Computed values

Y3NiZn2Al3 in P-62m; r²SCAN (remark: metallic, and in good metals electrons carry most of the heat); electronic contribution to the thermal conductivity at 300 K (Wiedemann–Franz law) 15 W m⁻¹ K⁻¹; B/G ratio 1.65; speed of longitudinal sound waves 5.49 km/s; v<sub>t</sub> 3.18 km/s; average sound speed v<sub>avg</sub> 3.52 km/s; Debye temp. 390 K; minimum lattice thermal conductivity 0.91 W m⁻¹ K⁻¹
CaScCu<sub>2</sub>Ge<sub>2</sub> in P-3m1; r²SCAN (remark: metallic, and in good metals electrons carry most of the heat); electronic thermal conductivity at 300 K from the Wiedemann–Franz law (PBEsol) 18 W m⁻¹ K⁻¹; B/G ratio 1.57; speed of longitudinal sound waves 5.19 km/s; v<sub>t</sub> 3.05 km/s; average sound speed v<sub>avg</sub> 3.38 km/s; Debye temp. 382 K; minimum lattice thermal conductivity 0.91 W m⁻¹ K⁻¹
TaNb5 in Cmmm; r²SCAN (remark: metallic, and in good metals electrons carry most of the heat); electronic contribution to the thermal conductivity at 300 K (Wiedemann–Franz law) 32 W m⁻¹ K⁻¹; B/G ratio 5.59; speed of longitudinal sound waves 4.73 km/s; v<sub>t</sub> 1.80 km/s; average sound speed v<sub>avg</sub> 2.04 km/s; Debye temp. 232 K; minimum lattice thermal conductivity 0.67 W m⁻¹ K⁻¹
Zr<sub>5</sub>Ag in P4/mmm; r²SCAN (remark: metallic, and in good metals electrons carry most of the heat); electronic contribution to the thermal conductivity at 300 K (Wiedemann–Franz law) 10 W m⁻¹ K⁻¹; B/G ratio 2.40; speed of longitudinal sound waves 4.60 km/s; v<sub>t</sub> 2.38 km/s; average sound speed v<sub>avg</sub> 2.66 km/s; Debye temp. 282 K; minimum lattice thermal conductivity 0.66 W m⁻¹ K⁻¹
TiRhCuAl in F-43m; r²SCAN (remark: metallic, and in good metals electrons carry most of the heat); electronic contribution to the thermal conductivity at 300 K (Wiedemann–Franz law) 15 W m⁻¹ K⁻¹; B/G ratio 2.94; speed of longitudinal sound waves 5.99 km/s; v<sub>t</sub> 2.89 km/s; average sound speed v<sub>avg</sub> 3.25 km/s; Debye temp. 404 K; minimum lattice thermal conductivity 1.1 W m⁻¹ K⁻¹
dimolybdenum carbide (Mo<sub>2</sub>C) in Pnnm; r²SCAN (remark: metallic, and in good metals electrons carry most of the heat); electronic contribution to the thermal conductivity at 300 K (Wiedemann–Franz law) 33 W m⁻¹ K⁻¹; B/G ratio 1.95; speed of longitudinal sound waves 7.54 km/s; v<sub>t</sub> 4.16 km/s; average sound speed v<sub>avg</sub> 4.64 km/s; Debye temp. 597 K; minimum lattice thermal conductivity 1.6 W m⁻¹ K⁻¹ [lab value: Mo2C (Pbcn): longitudinal speed of sound 6.906 km/s (polycrystal, ultrasonic pulse-echo), transverse speed of sound 3.905 km/s (polycrystal, ultrasonic pulse-echo), mean speed of sound 4.343 km/s (polycrystal, ultrasonic pulse-echo); MoC0.5 (alloy, β): Debye temperature 492 K (calorimetric, computed per mole of metal atoms, not per mole of all atoms, low-temperature specific heat)]
Ti<sub>3</sub>InC<sub>2</sub> MAX phase; r²SCAN (remark: metallic, and in good metals electrons carry most of the heat); electronic contribution to the thermal conductivity at 300 K (Wiedemann–Franz law) 50 W m⁻¹ K⁻¹; B/G ratio 1.31; speed of longitudinal sound waves 7.45 km/s; v<sub>t</sub> 4.58 km/s; average sound speed v<sub>avg</sub> 5.05 km/s; Debye temp. 633 K; minimum lattice thermal conductivity 1.6 W m⁻¹ K⁻¹
HfGeTe in P4/nmm; r²SCAN+rVV10 (remark: metallic, and in good metals electrons carry most of the heat); electronic thermal conductivity at 300 K from the Wiedemann–Franz law (r2SCAN) 45 W m⁻¹ K⁻¹; B/G ratio 1.21; speed of longitudinal sound waves 3.41 km/s; v<sub>t</sub> 2.14 km/s; average sound speed v<sub>avg</sub> 2.35 km/s; Debye temp. 247 K; minimum lattice thermal conductivity 0.53 W m⁻¹ K⁻¹
Ti<sub>3</sub>C<sub>2</sub>O in C2/m; r²SCAN (remark: metallic, and in good metals electrons carry most of the heat); electronic contribution to the thermal conductivity at 300 K (Wiedemann–Franz law) 42 W m⁻¹ K⁻¹; B/G ratio 1.43; speed of longitudinal sound waves 9.75 km/s; v<sub>t</sub> 5.86 km/s; average sound speed v<sub>avg</sub> 6.48 km/s; Debye temp. 896 K; minimum lattice thermal conductivity 2.6 W m⁻¹ K⁻¹
thorium sesquicarbide (Th<sub>2</sub>C<sub>3</sub>) in I-43d; r²SCAN (remark: metallic, and in good metals electrons carry most of the heat); electronic contribution to the thermal conductivity at 300 K (Wiedemann–Franz law) 5.7 W m⁻¹ K⁻¹; B/G ratio 1.74; speed of longitudinal sound waves 5.02 km/s; v<sub>t</sub> 2.86 km/s; average sound speed v<sub>avg</sub> 3.18 km/s; Debye temp. 378 K; minimum lattice thermal conductivity 0.95 W m⁻¹ K⁻¹
TiNb<sub>2</sub>Pt in Ama2; r²SCAN (remark: metallic, and in good metals electrons carry most of the heat); electronic contribution to the thermal conductivity at 300 K (Wiedemann–Franz law) 17 W m⁻¹ K⁻¹; B/G ratio 2.05; speed of longitudinal sound waves 5.65 km/s; v<sub>t</sub> 3.07 km/s; average sound speed v<sub>avg</sub> 3.43 km/s; Debye temp. 398 K; minimum lattice thermal conductivity 1.0 W m⁻¹ K⁻¹
ZrCuAuIn in F-43m; r²SCAN (remark: metallic, and in good metals electrons carry most of the heat); electronic contribution to the thermal conductivity at 300 K (Wiedemann–Franz law) 25 W m⁻¹ K⁻¹; B/G ratio 3.91; speed of longitudinal sound waves 4.09 km/s; v<sub>t</sub> 1.79 km/s; average sound speed v<sub>avg</sub> 2.02 km/s; Debye temp. 229 K; minimum lattice thermal conductivity 0.62 W m⁻¹ K⁻¹
La<sub>2</sub>PdCuGe<sub>4</sub> in Amm2; r²SCAN (remark: metallic, and in good metals electrons carry most of the heat); electronic contribution to the thermal conductivity at 300 K (Wiedemann–Franz law) 14 W m⁻¹ K⁻¹; B/G ratio 2.08; speed of longitudinal sound waves 4.52 km/s; v<sub>t</sub> 2.45 km/s; average sound speed v<sub>avg</sub> 2.73 km/s; Debye temp. 296 K; minimum lattice thermal conductivity 0.70 W m⁻¹ K⁻¹
CsCl-type LiAg; r²SCAN (remark: metallic, and in good metals electrons carry most of the heat); electronic contribution to the thermal conductivity at 300 K (Wiedemann–Franz law) 96 W m⁻¹ K⁻¹; B/G ratio 3.55; speed of longitudinal sound waves 3.23 km/s; v<sub>t</sub> 1.46 km/s; average sound speed v<sub>avg</sub> 1.65 km/s; Debye temp. 197 K; minimum lattice thermal conductivity 0.55 W m⁻¹ K⁻¹
Cu<sub>6</sub>AlGe in Pmm2; r²SCAN (remark: metallic, and in good metals electrons carry most of the heat); electronic contribution to the thermal conductivity at 300 K (Wiedemann–Franz law) 110 W m⁻¹ K⁻¹; B/G ratio 2.52; speed of longitudinal sound waves 5.26 km/s; v<sub>t</sub> 2.68 km/s; average sound speed v<sub>avg</sub> 3.00 km/s; Debye temp. 388 K; minimum lattice thermal conductivity 1.1 W m⁻¹ K⁻¹
Sc<sub>3</sub>PS<sub>2</sub> in Immm; r²SCAN (remark: metallic, and in good metals electrons carry most of the heat); electronic contribution to the thermal conductivity at 300 K (Wiedemann–Franz law) 39 W m⁻¹ K⁻¹; B/G ratio 1.54; speed of longitudinal sound waves 7.37 km/s; v<sub>t</sub> 4.35 km/s; average sound speed v<sub>avg</sub> 4.82 km/s; Debye temp. 546 K; minimum lattice thermal conductivity 1.3 W m⁻¹ K⁻¹
CoGaGe in F-43m; r²SCAN (remark: metallic, and in good metals electrons carry most of the heat); electronic contribution to the thermal conductivity at 300 K (Wiedemann–Franz law) 34 W m⁻¹ K⁻¹; B/G ratio 3.15; speed of longitudinal sound waves 5.12 km/s; v<sub>t</sub> 2.42 km/s; average sound speed v<sub>avg</sub> 2.72 km/s; Debye temp. 332 K; minimum lattice thermal conductivity 0.93 W m⁻¹ K⁻¹
MgIrZn2 in I4/mmm; r²SCAN (remark: metallic, and in good metals electrons carry most of the heat); electronic thermal conductivity at 300 K from the Wiedemann–Franz law (PBEsol) 62 W m⁻¹ K⁻¹; B/G ratio 2.56; speed of longitudinal sound waves 4.55 km/s; v<sub>t</sub> 2.31 km/s; average sound speed v<sub>avg</sub> 2.59 km/s; Debye temp. 317 K; minimum lattice thermal conductivity 0.87 W m⁻¹ K⁻¹
YNiAl<sub>3</sub> in Pnma; r²SCAN (remark: metallic, and in good metals electrons carry most of the heat); electronic contribution to the thermal conductivity at 300 K (Wiedemann–Franz law) 32 W m⁻¹ K⁻¹; B/G ratio 1.53; speed of longitudinal sound waves 6.58 km/s; v<sub>t</sub> 3.89 km/s; average sound speed v<sub>avg</sub> 4.31 km/s; Debye temp. 496 K; minimum lattice thermal conductivity 1.2 W m⁻¹ K⁻¹
SmAuAl in Pnma; r²SCAN (remark: metallic, and in good metals electrons carry most of the heat); electronic contribution to the thermal conductivity at 300 K (Wiedemann–Franz law) 13 W m⁻¹ K⁻¹; B/G ratio 2.12; speed of longitudinal sound waves 4.01 km/s; v<sub>t</sub> 2.16 km/s; average sound speed v<sub>avg</sub> 2.41 km/s; Debye temp. 258 K; minimum lattice thermal conductivity 0.60 W m⁻¹ K⁻¹
YIrSi in Pnma; r²SCAN (remark: metallic, and in good metals electrons carry most of the heat); electronic contribution to the thermal conductivity at 300 K (Wiedemann–Franz law) 13 W m⁻¹ K⁻¹; B/G ratio 1.90; speed of longitudinal sound waves 5.20 km/s; v<sub>t</sub> 2.89 km/s; average sound speed v<sub>avg</sub> 3.22 km/s; Debye temp. 367 K; minimum lattice thermal conductivity 0.89 W m⁻¹ K⁻¹
YMgAlGe2 in P3m1; r²SCAN (remark: metallic, and in good metals electrons carry most of the heat); electronic contribution to the thermal conductivity at 300 K (Wiedemann–Franz law) 12 W m⁻¹ K⁻¹; B/G ratio 1.38; speed of longitudinal sound waves 5.70 km/s; v<sub>t</sub> 3.46 km/s; average sound speed v<sub>avg</sub> 3.82 km/s; Debye temp. 408 K; minimum lattice thermal conductivity 0.90 W m⁻¹ K⁻¹
TiNb<sub>3</sub>Ir<sub>4</sub> in P4/mmm; r²SCAN (remark: metallic, and in good metals electrons carry most of the heat); electronic thermal conductivity at 300 K from the Wiedemann–Franz law (PBEsol+SOC) 23 W m⁻¹ K⁻¹; B/G ratio 2.52; speed of longitudinal sound waves 5.30 km/s; v<sub>t</sub> 2.70 km/s; average sound speed v<sub>avg</sub> 3.03 km/s; Debye temp. 361 K; minimum lattice thermal conductivity 0.95 W m⁻¹ K⁻¹
Y<sub>2</sub>Rh<sub>3</sub>Zn in R-3m; r²SCAN (remark: metallic, and in good metals electrons carry most of the heat); electronic contribution to the thermal conductivity at 300 K (Wiedemann–Franz law) 24 W m⁻¹ K⁻¹; B/G ratio 3.03; speed of longitudinal sound waves 4.81 km/s; v<sub>t</sub> 2.30 km/s; average sound speed v<sub>avg</sub> 2.59 km/s; Debye temp. 296 K; minimum lattice thermal conductivity 0.77 W m⁻¹ K⁻¹
IrPt<sub>7</sub> in Fm-3m; r²SCAN (remark: metallic, and in good metals electrons carry most of the heat); electronic contribution to the thermal conductivity at 300 K (Wiedemann–Franz law) 50 W m⁻¹ K⁻¹; B/G ratio 4.05; speed of longitudinal sound waves 4.21 km/s; v<sub>t</sub> 1.82 km/s; average sound speed v<sub>avg</sub> 2.05 km/s; Debye temp. 247 K; minimum lattice thermal conductivity 0.71 W m⁻¹ K⁻¹
HfPd in Cmcm; r²SCAN (remark: metallic, and in good metals electrons carry most of the heat); electronic contribution to the thermal conductivity at 300 K (Wiedemann–Franz law) 20 W m⁻¹ K⁻¹; B/G ratio 4.66; speed of longitudinal sound waves 4.00 km/s; v<sub>t</sub> 1.64 km/s; average sound speed v<sub>avg</sub> 1.85 km/s; Debye temp. 209 K; minimum lattice thermal conductivity 0.58 W m⁻¹ K⁻¹
Cu<sub>7</sub>Al in Fm-3m; r²SCAN (remark: metallic, and in good metals electrons carry most of the heat); electronic contribution to the thermal conductivity at 300 K (Wiedemann–Franz law) 210 W m⁻¹ K⁻¹; B/G ratio 2.79; speed of longitudinal sound waves 5.27 km/s; v<sub>t</sub> 2.59 km/s; average sound speed v<sub>avg</sub> 2.91 km/s; Debye temp. 381 K; minimum lattice thermal conductivity 1.1 W m⁻¹ K⁻¹
SrPd<sub>2</sub>Ge<sub>2</sub> in I4/mmm; r²SCAN (remark: metallic, and in good metals electrons carry most of the heat); electronic contribution to the thermal conductivity at 300 K (Wiedemann–Franz law) 24 W m⁻¹ K⁻¹; B/G ratio 2.44; speed of longitudinal sound waves 4.17 km/s; v<sub>t</sub> 2.15 km/s; average sound speed v<sub>avg</sub> 2.41 km/s; Debye temp. 264 K; minimum lattice thermal conductivity 0.64 W m⁻¹ K⁻¹
Ca<sub>2</sub>Zn<sub>3</sub>Ga in Cm; r²SCAN (remark: metallic, and in good metals electrons carry most of the heat); electronic contribution to the thermal conductivity at 300 K (Wiedemann–Franz law) 31 W m⁻¹ K⁻¹; B/G ratio 1.55; speed of longitudinal sound waves 4.60 km/s; v<sub>t</sub> 2.71 km/s; average sound speed v<sub>avg</sub> 3.00 km/s; Debye temp. 325 K; minimum lattice thermal conductivity 0.74 W m⁻¹ K⁻¹
BaRuIrAs<sub>2</sub> in I-4m2; r²SCAN (remark: metallic, and in good metals electrons carry most of the heat); electronic contribution to the thermal conductivity at 300 K (Wiedemann–Franz law) 16 W m⁻¹ K⁻¹; B/G ratio 1.99; speed of longitudinal sound waves 4.13 km/s; v<sub>t</sub> 2.27 km/s; average sound speed v<sub>avg</sub> 2.53 km/s; Debye temp. 270 K; minimum lattice thermal conductivity 0.62 W m⁻¹ K⁻¹
Sc4PS4 in I4/m; r²SCAN (remark: metallic, and in good metals electrons carry most of the heat); electronic contribution to the thermal conductivity at 300 K (Wiedemann–Franz law) 22 W m⁻¹ K⁻¹; B/G ratio 1.45; speed of longitudinal sound waves 6.98 km/s; v<sub>t</sub> 4.18 km/s; average sound speed v<sub>avg</sub> 4.63 km/s; Debye temp. 509 K; minimum lattice thermal conductivity 1.2 W m⁻¹ K⁻¹
B2 HfRu in Pm-3m; r²SCAN (remark: metallic, and in good metals electrons carry most of the heat); electronic contribution to the thermal conductivity at 300 K (Wiedemann–Franz law) 130 W m⁻¹ K⁻¹; B/G ratio 1.92; speed of longitudinal sound waves 5.07 km/s; v<sub>t</sub> 2.81 km/s; average sound speed v<sub>avg</sub> 3.13 km/s; Debye temp. 364 K; minimum lattice thermal conductivity 0.91 W m⁻¹ K⁻¹